formula; space group; system; experimental value; method; remark; result
K2Mg2SbBi; P4mm, #99; -; -; GW (G₀W₀@PBE); -; computed energy gap 1.12 eV
zinc-blende SiGe; -; uniaxial strain ∥ [111]: -1%; Si0.5Ge0.5 (diamond-type random alloy, Fd-3m): highest zone-centre phonon 490 cm⁻¹ (film, 300 K, Raman scattering); GFN1-xTB (tight binding); without LO-TO splitting; ω_max(Γ) 340 cm^-1
HfReS2Te2; Imm2; +2% biaxial strain in the (001) plane; -; PET-MAD-S 1.6 (machine-learned potential); -; "strain energy E_s 4.827 meV/atom; average in-plane normal stress (+ tensile, − compressive) 1.520 GPa"
Cd4Zn2S3Se3; P3m1, #156; biaxially strained by +0.75% in the (0001) plane; -; PET-OMAD-S (machine-learned potential); -; "strain energy E_s 0.819 meV/atom; average in-plane normal stress (+ tensile, − compressive) 0.699 GPa"
alpha-magnesium antimonide; -; -; volume 26.18 Å³/atom (diffraction); MS2; -; cell volume per atom 25.9 Å³ per atom
InGaPAs; R3m, #160; -; -; GFN1-xTB (tight binding); -; cell volume per atom 24.4 Å³ per atom
hexagonal close-packed tungsten; -; -; W (Im-3m): volume 15.85 Å³/atom (diffraction); PBE; -; cell volume per atom 16.5 Å³ per atom
GeY2S4; I-4m2, #119; uniaxial strain ∥ [001]: +0.75%; -; MACE-MPA-0 (machine-learned potential); -; cell volume per atom 24.0 Å³ per atom
Ba2TaTiO6; P4/mmm, #123; -; -; MACE-MPA-0 (machine-learned potential); without LO-TO splitting; ω_max(Γ) 485 cm^-1
NaMgAlO3; C2/c, #15; -; -; PBEsol; -; E_form -2.32 eV/atom
wurtzite AlSb; P63mc; -; AlSb (F-43m): bulk modulus 58.17 GPa; SCAN; -; bulk modulus B_0 56 GPa
ScBN2; Pna21, #33; -; -; B3LYP; -; computed lowest direct bandgap 3.543 eV
cesium chloride (CsCl); F-43m, #216; -; CsCl (Pm-3m): volume 35.04 Å³/atom (diffraction); SevenNet-l3i5 (machine-learned potential); -; cell volume per atom 63.4 Å³ per atom
diamond-cubic Ge; Fd-3m; -; volume 22.63 Å³/atom (298 K, diffraction); PBEsol; -; cell volume per atom 23.5 Å³ per atom
MgSnO2; P4mm, #99; -; -; LDA; doubtful; hole effective mass (harmonic mean over directions) 2.620 m0
Au; Fm-3m; -; volume 16.96 Å³/atom (diffraction); PBEsol; -; cell volume per atom 17.3 Å³ per atom
zinc telluride (ZnTe); F-43m, #216; biaxially strained by +0.8% in the (001) plane; unstrained ZnTe (F-43m): highest zone-centre phonon 176.8 cm⁻¹ (inelastic neutron scattering at room temperature); PBEsol; without LO-TO splitting; ω_max(Γ) 180 cm^-1
Cu2SSe; P-6m2, #187; at a pressure of 9 GPa; -; PBE; -; cell volume per atom 17.3 Å³ per atom
zinc-blende aluminum phosphide; F-43m, #216; in the GaP lattice; unstrained AlP (zincblende, F-43m): zone-centre TO phonon 54.5 meV; LDA; without LO-TO splitting; ω_max(Γ) 453 cm^-1
ferrite (iron); -; +3% biaxial (001) strain at constant perpendicular cell length; -; PBE; doubtful; "spin polarisation of the electronic states near the Fermi level 5.49 %; strain energy E_s 23.19 meV/atom; average in-plane normal stress (+ tensile, − compressive) 8.293 GPa"
bismuth antimonide (BiSb); P2/m, #10; +3% shear, axes [001] and [010]; -; MACE-MPA-0 (machine-learned potential); -; "strain energy E_s 0.681 meV/atom; shear stress component 0.210 GPa"
LaYAl2O6; R32, #155; uniaxial strain ∥ [11-20]: +3.6%; -; r2SCAN; doubtful: two programs disagree under PBEsol; m_e* 1.12 m0
Hf2ZrTiS8; P2/m, #10; uniaxial strain ∥ [010]: +4.5%; -; GW (G₀W₀@PBE); -; computed lowest direct bandgap 1.371 eV
Mg2AsBr; R3m, #160; at a pressure of 6 GPa; -; PBE; -; cell volume per atom 24.8 Å³ per atom